Within PBEsol, TaNbCN [Pm, No. 6] is found to have a unit-cell edge length a of 5.147 Å, a b-axis lattice constant of 2.851 Å, a cell parameter along the c axis of 5.963 Å and a cell angle beta (conventional cell) of 90.01 °.

In the lab, HfIr3 (Pm-3m) shows a = 3.933 Å. HfIr3 [Pm-3m] was studied in PBEsol, where its unit-cell edge length a equals 3.921 Å, its density ρ equals 20.80 g/cm^3, its average nearest-neighbor distance equals 2.772 Å and its minimum interatomic distance equals 2.772 Å.

Within PBE, I substituting for S in a sheet of WSSe (1 in 12) is found to have a unit-cell edge length a of 3.265 Å, a vertical distance between the top and bottom atoms of 3.803 Å, an average bond length at the dopant site (3 nearest neighbors) of 2.836 Å and an areal strain based on area per atom of 0.741 %.

Within PBE, an In-for-Mg substitution in MgAl3B8 [P6/mmm, No. 191] (substitution level 1/4) is found to have a unit-cell edge length a of 3.032 Å, a cell parameter along the c axis of 13.43 Å, an average bond length at the dopant site (12 nearest neighbors) of 2.564 Å and a relative change in volume per atom of 1.415 %.

TlIn [R-3m, No. 166] was studied in r²SCAN, where its unit-cell edge length a equals 3.410 Å and its cell parameter along the c axis equals 16.81 Å.

Within PBE, a N-for-O substitution (1-fold site) in tetragonal lead titanate (biaxial ε_∥ = +0.5% on (001), 5.56% N) is found to have a unit-cell edge length a of 3.861 Å, a cell parameter along the c axis of 4.684 Å, a ⟨d_NN⟩ at the dopant site of 1.823 Å and a relative change in volume per atom of -0.826 %.

Within PBEsol, a Sn-for-Ta substitution in HfTaNb2C4 [P4/mmm, No. 123] (substitution level 1/4) is found to have a unit-cell edge length a of 4.502 Å, a cell parameter along the c axis of 4.497 Å, an average bond length at the dopant site (6 nearest neighbors) of 2.291 Å and a relative change in volume per atom of 1.281 %.

Within PBEsol, MnCoS2 [R-3m] is found to have a unit-cell edge length a of 3.428 Å, a cell parameter along the c axis of 15.99 Å, a density ρ of 5.450 g/cm^3, an average nearest-neighbor distance of 2.351 Å and a minimum interatomic distance of 2.313 Å.

When YCo5 (P6/mmm) is measured, a = 4.945, c = 3.958 Å (degassed, hydrogen removed). Within PBEsol, YCo5 [P6/mmm] is found to have a unit-cell edge length a of 4.828 Å and a cell parameter along the c axis of 3.893 Å.

In experiments on InP (F-43m), a = 5.868 Å (zincblende, 77 K) and the density is 4.78 g/cm³ (single crystal, 298 K). zinc-blende InP [F-43m] was studied in PBEsol, where its unit-cell edge length a equals 5.874 Å, its density ρ equals 4.779 g/cm^3, its average nearest-neighbor distance equals 2.543 Å and its average distance between In and its 4 nearest neighbours equals 2.543 Å.

YTaC2 [R-3m, No. 166] was studied in LDA, where its unit-cell edge length a equals 3.248 Å and its cell parameter along the c axis equals 16.53 Å.

Within PBEsol, a Ga-for-Hg substitution in CdHgZnSe3 [Imm2, No. 44] (substitution level 1/5) is found to have a unit-cell edge length a of 4.205 Å, a b-axis lattice constant of 4.172 Å, a cell parameter along the c axis of 17.94 Å, an average bond length at the dopant site (4 nearest neighbors) of 2.472 Å and a relative change in volume per atom of -0.618 %.